DFT (LDA) run on MnAlPb (I4mm) (remark: doubtful: it relaxed to a cell whose proportions differ from the given one's by over 8%; without LO-TO splitting) finished: highest phonon wavenumber at q = 0 (without LO–TO splitting) = 246 cm^-1
HISS run on LaRh2Si2N (I4/mmm) (remark: without LO-TO splitting) finished: highest phonon wavenumber at q = 0 (without LO–TO splitting) = 1007 cm^-1
PET-OMAD-S (machine-learned potential) run on ScIn2Al (P4/mmm), on the lattice of YIn2Al (remark: without LO-TO splitting) finished: highest phonon wavenumber at q = 0 (without LO–TO splitting) = 197 cm^-1
MACE-MPA-0 (machine-learned potential) run on AuRhO2 (P63/mmc) (remark: without LO-TO splitting) finished: highest phonon wavenumber at q = 0 (without LO–TO splitting) = 522 cm^-1
DFT-PBEsol run on K2TlInCl8 (I-4), at a pressure of 3 GPa (remark: without LO-TO splitting) finished: highest phonon wavenumber at q = 0 (without LO–TO splitting) = 323 cm^-1
DFT-PBEsol run on TiPd2 (I4/mmm), ε = -3% along [001], all other strain components zero (remark: without LO-TO splitting) finished: highest phonon wavenumber at q = 0 (without LO–TO splitting) = 231 cm^-1
DFT-PBEsol run on diindium trisulfide (C2/m) (remark: without LO-TO splitting) finished: highest phonon wavenumber at q = 0 (without LO–TO splitting) = 303 cm^-1 [experiment: In2S3 (beta, I41/amd): highest zone-centre phonon = 368 cm⁻¹ (300 K, Raman)]
DFT-r2SCAN run on FePdCu2 (P4mm) (remark: without LO-TO splitting) finished: highest phonon wavenumber at q = 0 (without LO–TO splitting) = 255 cm^-1
DFT-r2SCAN run on elemental gallium (Cmcm) (remark: without LO-TO splitting) finished: highest phonon wavenumber at q = 0 (without LO–TO splitting) = 192 cm^-1 [experiment: Ga (Cmce): highest zone-centre phonon = 246 cm⁻¹ (Raman scattering)]
DFT-HSE06 run on VMn2Si (Fm-3m), at 7.5 GPa (remark: without LO-TO splitting) finished: highest phonon wavenumber at q = 0 (without LO–TO splitting) = 401 cm^-1
DFT-PBEsol run on MgZn3Zr4Rh4 (I4mm), ε = -2.4% along [001], all other strain components zero (remark: without LO-TO splitting) finished: highest phonon wavenumber at q = 0 (without LO–TO splitting) = 337 cm^-1
rVV10+SOC run on CsY2TlS4 (P-6m2), constrained to the CsY2TlSe4 lattice (remark: without LO-TO splitting) finished: highest phonon wavenumber at q = 0 (without LO–TO splitting) = 268 cm^-1
DFT-PBEsol run on MgHgS2 (P-4m2), uniaxially strained by -1% along [100] (remark: without LO-TO splitting) finished: highest phonon wavenumber at q = 0 (without LO–TO splitting) = 346 cm^-1
DFT-PBEsol run on CrFe4Ni (F-43m) (remark: doubtful; without LO-TO splitting) finished: highest phonon wavenumber at q = 0 (without LO–TO splitting) = 416 cm^-1
DFT-PBEsol run on Mg2In3AlO8 (R-3m) (remark: without LO-TO splitting) finished: highest phonon wavenumber at q = 0 (without LO–TO splitting) = 620 cm^-1
DFT-HSE06 run on aluminium orthophosphate (P21) (remark: without LO-TO splitting) finished: highest phonon wavenumber at q = 0 (without LO–TO splitting) = 1282 cm^-1
DFT-r2SCAN run on In2Al2SbAs3 (P-4m2), ε = +1.5% along [001], all other strain components zero (remark: without LO-TO splitting) finished: highest phonon wavenumber at q = 0 (without LO–TO splitting) = 352 cm^-1
EAM (force field) run on WMoPt4 (P4/mmm), uniaxially strained by +2.4% along [001] (remark: without LO-TO splitting) finished: highest phonon wavenumber at q = 0 (without LO–TO splitting) = 179 cm^-1
DFT-r2SCAN run on Ca3PbS4 (P4/mmm), at a pressure of 6 GPa (remark: without LO-TO splitting) finished: highest phonon wavenumber at q = 0 (without LO–TO splitting) = 303 cm^-1
DFT-PBEsol run on copper germanium telluride (Imm2) (remark: without LO-TO splitting) finished: highest phonon wavenumber at q = 0 (without LO–TO splitting) = 217 cm^-1
HSE12 run on Ni2Au (I4/mmm) (remark: doubtful: it relaxed to a cell whose proportions differ from the given one's by over 8%; without LO-TO splitting) finished: highest phonon wavenumber at q = 0 (without LO–TO splitting) = 225 cm^-1
PET-OMAD-S (machine-learned potential) run on CsCl-type PdCu, at a pressure of 16 GPa (remark: without LO-TO splitting) finished: highest phonon wavenumber at q = 0 (without LO–TO splitting) = 264 cm^-1
DFT-r2SCAN run on Cu2Ga2STe3 (C2), shear strain of +1.8% between the [100] and [010] directions (remark: without LO-TO splitting) finished: highest phonon wavenumber at q = 0 (without LO–TO splitting) = 304 cm^-1
DFT-PBEsol run on wolframite-type scandium orthotantalate, uniaxially strained by -1% along [100] (remark: without LO-TO splitting) finished: highest phonon wavenumber at q = 0 (without LO–TO splitting) = 820 cm^-1